When BClBrI (space group No. 11) (+1% biaxial strain in the (010) plane) is calculated with HSE06+D3, the calculated band gap is 4.6 eV. We ran r2SCAN+rVV10 on Ta5WMn4 (space group No. 123) and found that its calculated band gap is 0.0 eV. We ran r2SCAN+D4 on C8H18As2O4 (space group C2/m) (at 1 GPa) and found that its calculated band gap is 4.6 eV. When TiOF2 (space group Cmmm) (on the lattice of NbOF2) is calculated with DFT (LDA), the calculated band gap is 1.7 eV. Measurements on unstrained TiOF2 (cubic, Pm-3m) find a band gap of 2.97 eV (powder, UV-Vis diffuse reflectance). We ran DFT (LDA) on Ti2As (space group No. 62) (on the lattice of Ti2P) and found that its calculated band gap is 0.0 eV. We ran WC on CdZn5Te6 (space group No. 156) and found that its calculated band gap is 0.8 eV. We ran DFT-HSE06 on MgZn2O3 (space group No. 156) (+2.4% uniaxial strain along [11-20]) and found that its calculated band gap is 2.8 eV. In experiments on MgZn2O3 (alloy, P63mc), the band gap is 3.99 eV (film, optical transmission). We ran HSE12s+SOC on VCo4Si5 (space group No. 156) and found that its calculated band gap is 0.0 eV. When InGeTe2 (space group No. 227) is calculated with DFT-r2SCAN, the calculated band gap is 0.0 eV. We ran DFT-r2SCAN on Ti5Si (space group No. 155) (at 2.5 GPa) and found that its calculated band gap is 0.0 eV. When Hf2NiCu3AlGa (space group No. 156) (+0.75% biaxial strain in the (0001) plane) is calculated with vdW-DF-cx, the calculated band gap is 0.0 eV. When Zr3PdNiCuAl3 (space group No. 174) (-0.75% biaxial strain in the (11-20) plane) is calculated with HSEsol+SOC, the calculated band gap is 0.0 eV. When InSO3H (space group No. 2) is calculated with DD-r2SCANH, the calculated band gap is 4.2 eV. We ran r2SCAN-L on Ti5Cu4Al (space group No. 123) and found that its calculated band gap is 0.0 eV. When SbNiF6 (space group No. 148) (at 3 GPa) is calculated with BLYP+SOC, the calculated band gap is 0.0 eV. We ran evGW0@r2SCAN on GaAlPAs (space group Pmm2) and found that its calculated band gap is 2.0 eV. We ran r2SCAN+rVV10 on Mo2HfPtSe8 (space group No. 10) (at 2 GPa) and found that its calculated band gap is 0.0 eV. When UIr2 (space group No. 227) is calculated with r2SCAN+SOC, the calculated band gap is 0.0 eV. When UIr2 (Fd-3m) is measured, the band gap is 0 eV (a metal, no gap). When simple cubic barium bismuthate (at 6 GPa) is calculated with OFR2, the calculated band gap is 0.0 eV. We ran GW (G0W0@LDA) on rhombohedral perovskite potassium niobate (-1% biaxial strain in the (10-10) plane) and found that its calculated band gap is 3.3 eV. When Ga5P2AsSb2 (space group I-4m2) (on the lattice of In5P2AsSb2) is calculated with DFT-r2SCAN, the calculated band gap is 0.0 eV. We ran DFT-HSE06 on BeSc2SiN4 (space group No. 121) (on the lattice of BeAl2SiN4) and found that its calculated band gap is 2.0 eV. We ran DD-RSH-CAM on krypton (space group No. 194) (at 1.5 GPa) and found that its calculated band gap is 12.0 eV. As measured, Kr (solid) at ambient pressure has a band gap of 11.6 eV (ionization to conduction band bottom). We ran DFT-HSE06 on La3AsOS2 (space group C2/m) and found that its calculated band gap is 0.9 eV.